## Cd5S3Se2 (R3m)
r2SCAN results
harmonic mean of the directional hole effective masses: 0.364 m₀

## Al2ZrO5 (Cmcm), (001) plane strained biaxially by +2%
PBEsol results
harmonic mean of the directional hole effective masses: 1.097 m₀
strain-induced change in total energy: 8.234 meV atom⁻¹
average in-plane stress (σxx + σyy)/2 (tensile > 0): 5.859 GPa

## Ga7Te10 (R32), under 2 GPa
r2SCAN results
harmonic mean of the directional hole effective masses: 1.581 m₀

## Al8C4S3O (R3m), (0001) plane strained biaxially by +1%
PBEsol results
remark: doubtful
harmonic mean of the directional hole effective masses: 0.460 m₀

## Sc4GaN5 (R-3m)
SCAN results
harmonic mean of the directional hole effective masses: 0.642 m₀

## LiAsO3 (R-3c), (0001)-plane biaxial strain: +1.5%, cell clamped out of plane
GLLB-SC results
remark: doubtful
harmonic mean of the directional hole effective masses: 1.933 m₀

## WMoTe4 (P-6m2)
optB88-vdW results
harmonic mean of the directional hole effective masses: 1.199 m₀

## Li2CuW2O8 (P-1), -1.5% strain applied along the [100] axis
PBE results
harmonic mean of the directional hole effective masses: 1.440 m₀
largest local magnetic moment (spin contribution): 0.601 Bohr magnetons
strain-induced change in total energy: 1.123 meV atom⁻¹
uniaxial stress σ (positive in tension): -1.774 GPa
experiment: unstrained Li2CuW2O8 (P-1): ordered moment 0.65 μB (for Cu, 1.5 K, neutron powder diffraction)

## LiCaAlF6 (P-31c), -0.75% biaxial strain in the (0001) plane
LDA results
remark: doubtful
harmonic mean of the directional hole effective masses: 7.569 m₀

## AlBN2 (P-4m2)
r2SCAN+D3(BJ) results
remark: doubtful
harmonic mean of the directional hole effective masses: 0.711 m₀

## SMoO6 (P42_12)
LDA results
harmonic mean of the directional hole effective masses: 0.441 m₀

## InHF2 (P4/mmm), (001) plane strained biaxially by -2.4%
PBE results
harmonic mean of the directional hole effective masses: 0.582 m₀

## ZrSiC2 (R3m)
PBEsol results
harmonic mean of the directional hole effective masses: 0.774 m₀

## RuAs4 (P-1)
PBE results
harmonic mean of the directional hole effective masses: 0.548 m₀

## B1 NaI
r2SCAN results
harmonic mean of the directional hole effective masses: 0.815 m₀
melting temperature Tm: 863.7 K
experiment: melting point 651 °C (cubic)

## Ge3Sn3N8 (Pm)
LDA results
remark: doubtful
harmonic mean of the directional hole effective masses: 2.155 m₀

## Ga2AlAs2P (I-4m2)
r2SCAN results
harmonic mean of the directional hole effective masses: 0.193 m₀

## cubic Li3Bi (Fm-3m), +1.2% biaxial strain in the (001) plane
PBE results
harmonic mean of the directional hole effective masses: 0.216 m₀
strain-induced change in total energy: 0.595 meV atom⁻¹
average in-plane stress (σxx + σyy)/2 (tensile > 0): 0.403 GPa

## ZrTi3O8 (Cm), (010) plane strained biaxially by -1.5%
vdW-DF-C09 results
harmonic mean of the directional hole effective masses: 2.442 m₀

## YGa2N3 (P2_1/m)
PBEsol results
harmonic mean of the directional hole effective masses: 0.841 m₀

## Sr2Br3I (P-6m2), +0.75% biaxial strain in the (10-10) plane
LDA results
harmonic mean of the directional hole effective masses: 2.529 m₀
strain-induced change in total energy: 0.686 meV atom⁻¹
average in-plane stress (σxx + σyy)/2 (tensile > 0): 0.352 GPa

## InAlN2 (P3m1), -1.5% uniaxial strain along [0001]
PBEsol results
harmonic mean of the directional hole effective masses: 0.440 m₀
strain-induced change in total energy: 2.242 meV atom⁻¹
uniaxial stress σ (positive in tension): -3.683 GPa

## Al3GaO6 (R-3), (0001) plane strained biaxially by +2%
PBEsol results
remark: doubtful
harmonic mean of the directional hole effective masses: 1.524 m₀

## W3Se5Te, freestanding sheet
PBEsol results
harmonic mean of the directional hole effective masses: 0.457 m₀